Crystal, Symmetry, System, Theory, Atomic volume [Å³ per atom], observed
InGaNSb, P3m1, -, MACE-MPA-0 (machine-learned potential), 22.4, -
NbMoReWS8, Pmm2, +1% biaxial strain in the (010) plane, PBE+D3(BJ), 17.5, -
CsCl-type TiRu, -, +2.4% uniaxial deformation along [110], r2SCAN, 14.6, unstrained TiRu (Pm-3m): volume = 14.47 Å³/atom (diffraction)
V5B2Si, I4/mcm, +2% biaxial strain in the (001) plane, AM05, 11.3, unstrained V5B2Si (I4/mcm): volume = 11.38 Å³/atom (diffraction)
TiTaCo6, "P4/mmm, tetragonal", -2% uniaxial deformation along [100], PET-OMat-S (machine-learned potential), 11.7, -
LiMnO2 (lithium manganese(III) oxide), "Fddd, orthorhombic", -, PBEsol, 9.0, LiMnO2 (Pmmn): volume = 9.23 Å³/atom (diffraction)
WNbTe4, "P-6m2, hexagonal", -, rev-vdW-DF2, 26.0, -
Hf2Ta3C5, "R-3m, rhombohedral", -, PBE, 11.7, -
Sr2BiTaO6, Pmm2, at 6 GPa, LDA, 15.0, -
rock-salt strontium oxide, "Fm-3m, cubic", -, PBEsol, 16.9, volume = 14.99 Å³/atom (diffraction)
LaLuSc2O6, "P-3m1, trigonal", -, r2SCAN, 14.1, -
HfGeSi2O8, "P3m1, trigonal", -, MACE-MPA-0 (machine-learned potential), 21.2, -